1. tetragonal NpPd<sub>2</sub>Ge<sub>2</sub> (I4/mmm, No. 139): PBEsol E<sub>f</sub> -0.4 eV atom⁻¹
2. SrCa2Al (P4/mmm), (110) surface, 10.7 Å film: LDA specific surface energy 0.7 J/m2
3. (100)-oriented tetragonal CaMg<sub>2</sub>Cu<sub>2</sub> surface (I4/mmm, No. 139), 6.2 Å slab: r2SCAN workfunction 3.5 eV
4. YSc2Al (P4mm), (110) surface, 4.7 Å film: r2SCAN average nearest-neighbor distance 2.950 Å, z<sub>max</sub> − z<sub>min</sub> of the slab's atomic positions 2.557 Å, shortest interatomic distance d<sub>min</sub> 2.855 Å
5. NbMoS<sub>3</sub>Se, As<sub>Se</sub> in a sheet, 1 out of 6: mTASK calculated largest eigenvalue gap in the neighborhood of the Fermi level 1.231 eV, calculated highest occupied to lowest unoccupied eigenvalue gap 0.000 eV
6. tetragonal Sc<sub>2</sub>ZrAlC (P4/mmm, No. 123), B<sub>C</sub>, 1 out of 6: LDA (remark: doubtful: it includes the strain energy of another functional's geometry) ΔE<sub>sub</sub> 1.4 eV
7. (10-10)-oriented hexagonal Mg<sub>3</sub>Sc<sub>3</sub>CuGe<sub>2</sub> surface (P-62m, No. 189), 18.1 Å slab: PBEsol specific surface energy 1.4 J/m2
8. HfRe2 (P63/mmc): r2SCAN E<sub>f</sub> -0.5 eV atom⁻¹
9. rhombohedral Cd<sub>2</sub>ZnS<sub>2</sub>Se (R3, No. 146), V<sub>Zn</sub><sup>0</sup> (next to 4 S), 48 atoms per supercell, pure elements as reference: SCAN+rVV10 (remark: doubtful: it includes the strain energy of another functional's geometry) E<sub>f</sub> 4.2 eV
10. (100)-oriented monoclinic Sc<sub>2</sub>V<sub>3</sub>O<sub>8</sub> surface (C2/m, No. 12), 5.0 Å slab: HSE06 (remark: doubtful: it includes the strain energy of another functional's geometry) specific surface energy 1.7 J/m2
11. monoclinic MgZrNb<sub>2</sub>O<sub>8</sub> (P2, No. 3), vanadium replacing Zr, 1 out of 4: r2SCAN ΔE<sub>sub</sub> 3.7 eV
12. orthorhombic B<sub>4</sub>N<sub>3</sub>P (Amm2, No. 38), Si<sub>P</sub>, 1 out of 8: PBEsol ΔE<sub>sub</sub> 2.5 eV
13. CuRh2O4 (Fd-3m), F substituting for O, 1 in 16: PBEsol+DMFT (remark: doubtful: differences from other cells or methods may come from unequal k-meshes, smearings or other settings) maximum PM-phase persistent d-shell moment 0.068 μB, maximum short-time (τ = 0) d-shell moment 1.063 μB
14. (110)-oriented orthorhombic MoPd<sub>2</sub> surface (Cmcm, No. 63), 8.3 Å slab: r2SCAN+rVV10 average DOS within approximately ±0.2 eV of the Fermi level 0.958 states/eV per atom
15. orthorhombic Ag<sub>2</sub>Cu<sub>7</sub> (Immm, No. 71): LDA average DOS within approximately ±0.2 eV of the Fermi level 0.275 states/eV per atom
16. B8 AlP, Na<sub>Al</sub>, 1 out of 24: PBEsol (remark: doubtful) average DOS within approximately ±0.4 eV of the Fermi level 0.273 states/eV per atom
17. CaMg5La2 (I4/mmm), (100) surface, 12.4 Å film: mTASK calculated VBM–CBM gap 0.0 eV
18. Sr6GeO8 (Fm-3m), In substituting for Sr, 8.33% In: r2SCAN (remark: doubtful) net spin magnetic moment per cell 0.111 μB, max. atomic spin moment m<sub>s</sub> 0.028 μB
19. trigonal InSiTe<sub>3</sub> (P-31m, No. 162), P<sub>Te</sub>, 1 out of 18: r2SCAN+D3(BJ) a-axis length 7.012 Å, unit-cell edge length c 7.201 Å, avg. dopant–NN distance 2.214 Å, relative change in mean atomic volume -2.207 %
20. tetragonal Hf<sub>2</sub>Si (I4/mcm, No. 140), W<sub>Hf</sub>, 1 out of 16: HSE12s average DOS within approximately ±0.4 eV of the Fermi level 0.323 states/eV per atom
21. tetragonal AgHg<sub>2</sub>BSe<sub>4</sub> (I-4, No. 82): PET-MAD-S 1.6 (machine-learned potential) E<sub>f</sub> -0.2 eV atom⁻¹
22. hexagonal Hf<sub>3</sub>Zr<sub>3</sub>MnSn<sub>2</sub> (P-62m, No. 189), As<sub>Sn</sub>, doped with 16.7% arsenic: SCAN+rVV10 average DOS within approximately ±0.4 eV of the Fermi level 0.958 states/eV per atom
23. monoclinic ordered Al<sub>2</sub>S<sub>2</sub>Te<sub>0.5</sub>Se<sub>0.5</sub> (Cm, No. 8): HSE12s calculated VBM–CBM gap 1.5 eV
24. orthorhombic Sr<sub>2</sub>SnO<sub>4</sub> (Cmce, No. 64), Fe<sub>Sn</sub>, 1 out of 4: PBEsol (remark: doubtful) calculated largest eigenvalue gap in the neighborhood of the Fermi level 1.113 eV; vs experiment: undoped Sr2SnO4 (Cmce): optical gap 4.6 eV (roughly, at an unstated temperature, by optical absorption)
25. trigonal Si<sub>3</sub>GeSn<sub>2</sub> (P3m1, No. 156), As<sub>Sn</sub> (site 1 of 4), 1 out of 12: r2SCAN average DOS within approximately ±0.4 eV of the Fermi level 0.176 states/eV per atom
26. trigonal Mg<sub>3</sub>Zn<sub>3</sub>S<sub>4</sub>Se<sub>2</sub> (P3m1, No. 156), P<sub>S</sub> (site 3 of 4), doped with 6.25% phosphorus: PBEsol (remark: doubtful: the moment doesn't fit the electron count, so bands are partly filled on this k-mesh) calculated largest eigenvalue gap in the neighborhood of the Fermi level 1.806 eV, calculated highest occupied to lowest unoccupied eigenvalue gap 0.000 eV
27. CaYO4 (Cm): HSE12s average DOS within approximately ±0.4 eV of the Fermi level 0.359 states/eV per atom
28. HfRhPtIn, slab model of the (100) surface, approximately 8 Å thick, with Pb on the outermost In sites: PBEsol workfunction 4.3 eV
29. monoclinic Y<sub>2</sub>Pd<sub>2</sub>Si (C2/m, No. 12): r2SCAN volume per atom 20 A^3/atom
30. monoclinic NbCo<sub>2</sub>Te<sub>3</sub> (P2<sub>1</sub>/m, No. 11), Co<sub>i</sub><sup>0</sup>, 24 atoms per supercell, pure elements as reference: r2SCAN (remark: doubtful: it includes the strain energy of another functional's geometry) E<sub>f</sub> 0.5 eV
31. monoclinic ordered Sr<sub>0.75</sub>Ca<sub>0.25</sub>Al<sub>2</sub> (Cm, No. 8), Zr<sub>Sr</sub> (next to 12 Al, 1 Ca and 3 Sr), 1 out of 9: PBEsol a-axis length 9.873 Å, lattice constant b 5.693 Å, unit-cell edge length c 9.886 Å, ⟨d<sub>NN</sub>⟩ (dopant site, 16-fold coordination) 3.303 Å, relative change in mean atomic volume -2.623 %
32. PtCoO<sub>2</sub> delafossite, Re<sub>Pt</sub>, 1 out of 7: r2SCAN average DOS within approximately ±0.4 eV of the Fermi level 0.240 states/eV per atom, spin polarization near E<sub>F</sub> -6.60 %, net spin magnetic moment per cell 2.26 μB